HSE06 gives a sheet of CrSiTe3 [R-3] (1 layer) a magnetic moment of 0.60 μB/atom.
HSE06 predicts that Sc5CoNi4 [P4/mmm] has a magnetic moment of 0.27 μB/atom.
PBEsol predicts that a (11-20) slab of TlCrVI<sub>6</sub> [No. 149] (10.6 Å thin film) has a magnetic moment of 0.67 μB/atom.
PBEsol gives a (11-20) slab of PtPdNi<sub>2</sub> [No. 166] (5.3 Å thin film) a magnetic moment of 0.46 μB/atom.
PBEsol gives the (100) surface of CoAlGe [P4/nmm] (11.7 Å film) a magnetic moment of 0.00 μB/atom.
PBEsol gives the (100) surface of MnFe2Ni3 [P4/nmm] (5.2 Å film) a magnetic moment of 1.85 μB/atom.
HSEsol gives FeRh5Ga4 [P4/mmm] a magnetic moment of 0.46 μB/atom.
WC gives the (11-20) surface of Co4PdNi [P-6m2] (5.1 Å film) a magnetic moment of 1.36 μB/atom.
AM05 predicts that a (0001) slab of VPt<sub>3</sub> [No. 194] (4.5 Å thin film) has a magnetic moment of 0.06 μB/atom.
OFR2 predicts that Co<sub>5</sub>Ni [No. 6] has a magnetic moment of 1.48 μB/atom.
HSE06 predicts that a (101) slab of Mn<sub>2</sub>Co<sub>4</sub>Ga<sub>2</sub>C [No. 139] (8.4 Å thin film) has a magnetic moment of 1.33 μB/atom.
PBEsol predicts that a (100) slab of Cs<sub>2</sub>MoOCl<sub>5</sub> [No. 107] (14.3 Å thin film) has a magnetic moment of 0.11 μB/atom.
r²SCAN predicts that a (001) slab of MnPt<sub>3</sub>Cu [No. 63] (3.9 Å thin film) (remark: not the ground state) has a magnetic moment of 1.04 μB/atom.
HSE06 predicts that the (100) surface of Fe3Co [P4/nmm] (5.6 Å film) has a magnetic moment of 2.81 μB/atom.
r²SCAN gives a (001) slab of MnNiGe [No. 62] (3.5 Å thin film) a magnetic moment of 1.46 μB/atom.
HSE06 gives a (100) slab of MnNi<sub>2</sub>Zn [No. 139] (5.6 Å thin film) a magnetic moment of 1.33 μB/atom.
PBEsol gives a (010) slab of MnAl<sub>2</sub> [No. 70] (5.9 Å thin film) a magnetic moment of 0.73 μB/atom.
r²SCAN+rVV10 gives a (11-20) slab of IrCo<sub>2</sub>Ni [No. 187] (5.2 Å thin film) a magnetic moment of 1.43 μB/atom.
HSE06 predicts that BaLaFeO<sub>4</sub> [No. 107] has a magnetic moment of 0.71 μB/atom.
r²SCAN+rVV10 predicts that orthorhombic Co2CuSrF8(010) surface [Cmmm, orthorhombic] (7.2 Å film) has a magnetic moment of 0.58 μB/atom.
BEEF-vdW gives the (110) surface of MnCo2Al [Fm-3m] (4.0 Å film) a magnetic moment of 1.08 μB/atom.
v2-sregTM predicts that hexagonal FeGe [P6/mmm] has a magnetic moment of 0.70 μB/atom. In experiments on FeGe (cubic B20, P213), the saturation moment per atom is 0.5 μB.
r²SCAN+rVV10 gives a (11-20) slab of CoNi<sub>3</sub>Cu<sub>2</sub> [No. 156] (3.7 Å thin film) a magnetic moment of 0.75 μB/atom.
r²SCAN predicts that the (10-10) surface of Ti3Co2Cu [P-3m1] (3.6 Å film) (remark: doubtful) has a magnetic moment of 0.20 μB/atom.
HSE06 predicts that the (110) surface of Co4CuGa5 [P4/mmm] (4.0 Å film) has a magnetic moment of 0.66 μB/atom.
r²SCAN predicts that a (11-20) slab of BaOsF<sub>6</sub> [No. 148] (3.7 Å thin film) has a magnetic moment of 0.25 μB/atom.
PBEsol gives Co<sub>5</sub>CuGa<sub>4</sub> [No. 123] a magnetic moment of 0.06 μB/atom.
PBEsol predicts that the (100) surface of RuCo4Ni2 [I4mm] (3.8 Å film) has a magnetic moment of 1.22 μB/atom.
r²SCAN gives a (110) slab of MoMn<sub>2</sub>Ga [No. 225] (8.2 Å thin film) (remark: doubtful) a magnetic moment of 1.49 μB/atom.
HSE06 gives a (100) slab of CuZrF<sub>6</sub> (copper(II) hexafluorozirconate) [No. 12] (8.6 Å thin film) a magnetic moment of 0.12 μB/atom.
optPBE-vdW gives Hf<sub>2</sub>CrIr [No. 123] a magnetic moment of 0.22 μB/atom.
PBEsol predicts that tetragonal Zn2Au4Ce(100) surface [I4/mmm, tetragonal] (10.4 Å film) has a magnetic moment of 0.13 μB/atom.